t-hafnium(IV) oxide, at a pressure of 5 GPa | PET-OMAD-S (machine-learned potential) | atomic volume 11 Å³ per atom; vs measured: HfO2 (P21/c) at ambient pressure: volume 11.53 Å³/atom (diffraction)
Al4AsS3 (space group I4/mmm) | GGA-PBEsol | Debye temperature Θ$_D$ from the average sound velocity 428.7 K
HfVPtS6 (space group P3m1) | r2SCAN+rVV10 | crystallographic density D$_x$ 5.795 g/cm^3 | nearest-neighbor distance averaged over all atoms 2.436 angstrom | a 3.505 angstrom | length of lattice vector c 16.61 angstrom | avg. NN distance at the V site (6 neighbors) 2.416 angstrom
K$_3$NbS$_4$ (space group I$\bar{4}$3m, #217) | r²SCAN | total (electronic + ionic) dielectric constant 9
HfPdAuIn (space group Imm2, #44) | HSE06 | average DOS within approximately ±0.4 eV of the Fermi level 0.332 states/eV per atom
Sc$_5$Co$_4$Cu (space group P4/mmm, #123) | PBEsol+DMFT | calculated bandgap 0.0 eV
V$_2$Cr$_3$ (space group I4/mmm, #139) | HSE06 | frequency of the lowest Γ-point optical mode (negative values denote imaginary frequencies) 82.50 cm⁻¹
MnFe$_2$In (space group Fm$\bar{3}$m, #225) | WC (remark: doubtful) | magnetic moment 0.9 μ_B/atom
Ti$_2$N$_2$O (space group Cmc2$_1$, #36) | GGA-PBEsol | enthalpy of formation -1.9 eV per atom
CaAg2Se2 (space group P-3m1) | PET-MAD-S 1.6 (machine-learned potential) | frequency of the lowest Γ-point optical mode (negative values denote imaginary frequencies) 63.80 cm⁻¹
Ga$_4$NP$_2$As (space group Cm, #8), (001) in-plane biaxial strain of -1.2% | GGA-PBEsol | strain-induced change in total energy 2.814 meV atom⁻¹ | direction-averaged in-plane stress σ$_{ip}$ (positive for tension) -2.094 GPa
ScTiInAl (space group I4/mmm, #139) | GGA-PBEsol | magnetic moment 0.3 μ_B/atom